Computed values

Task: estimate the DD-r2SCANH with spin-orbit coupling result for CsNbWO6 in Cc.
Answer: theoretical energy gap 5.01 eV
Experiment gives CsNbWO6 (alloy, Fd-3m) a band gap of 3.5 eV (diffuse reflectance).